According to r2SCAN, a neutral Si antisite on the Se site (site 2 of 2) in Sc4SiSe3 (space group I4/mmm) (32-atom supercell, referenced to the pure elements) has a defect formation energy of 1.98 eV. At the r2SCAN level, CsFeMo2O8 (space group P-3) (remark: not the ground state) shows a largest on-site spin moment of 4.075 Bohr magnetons. At the r2SCAN+SOC level, Sn incorporated on the As sublattice in Tl2BiAsTe4 (space group P2/m) (on 1 of 4 sublattice sites) (remark: doubtful: it includes the strain energy of another functional's geometry) shows a substitution energy E_sub of -0.73 eV. At the HSE06 level, zinc blende CdS (space group F-43m) shows a cell volume per atom of 25.5 A^3/atom. Experimentally, it has a volume of 24.81 Å³/atom (diffraction). According to PBEsol, the (001) face of HfIn2 (space group I4_1/amd) (6.7 Å thin film) has a specific surface energy of 1.34 J/m2. At the r2SCAN level, AgCu4AuSn2 (space group Amm2) shows a lattice constant a of 4.397 Å, a b lattice parameter of 5.836 Å and a cell length c of 9.802 Å. At the r2SCAN level, the (010) face of Ti5Nb (space group Amm2) (8.2 Å thin film) shows a specific surface energy of 1.96 J/m2. At the r2SCAN+rVV10 level, Pb incorporated on the vanadium sublattice (site 1 of 2) in V2CrGaO6 (space group R3) (on 1 of 8 sublattice sites) shows a cell spin magnetic moment of 1 Bohr magnetons and a largest on-site spin moment of 2.451 Bohr magnetons.